First-principles data

DFT (PBEsol) predicts that Ti2ZnGe3 (Amm2) has a volume of 15.3 Å3/atom.
r2SCAN meta-GGA gives V5RhPt4 (P4/mmm) a volume of 13.9 Å3/atom.
r2SCAN meta-GGA gives Hf4IrRh3As4 (P-43m) a volume of 18.5 Å3/atom.
HSE06 hybrid DFT predicts that SrCoGe2O6 (C2/c) has a volume of 12.7 Å3/atom.
SevenNet-0 (machine-learned potential) predicts that Sc2Zr2SeS5 (Pm) has a volume of 22.7 Å3/atom.
When CaTiO3 (Pnma) is measured, the volume is 11.17 Å³/atom (diffraction). rigid-ion Morse (force field) gives orthorhombic perovskite calcium titanate a volume of 11.2 Å3/atom.
PET-OMAD-S (machine-learned potential) gives Sr6RhSb2 (P-62m) a volume of 33.4 Å3/atom.
In the lab, BiVO4 (Pbcn) shows a volume of 13.44 Å³/atom (diffraction). HSE06 hybrid DFT gives tetragonal scheelite bismuth vanadate a volume of 12.7 Å3/atom.
In experiments on VPt (P4/mmm), the volume is 14.08 Å³/atom (diffraction). r2SCAN meta-GGA predicts that B19 VPt has a volume of 14.0 Å3/atom.
MACE-MPA-0+D3(BJ) (machine-learned potential) gives Ca3Ag3As2P (P-62m) a volume of 20.3 Å3/atom.
r2SCAN meta-GGA gives LaY2Ga6 (R-3m) a volume of 21.9 Å3/atom.
In the lab, BaRuO3 (R-3m) shows a volume of 13.78 Å³/atom (diffraction). r2SCAN meta-GGA predicts that 4H-barium ruthenate has a volume of 13.5 Å3/atom.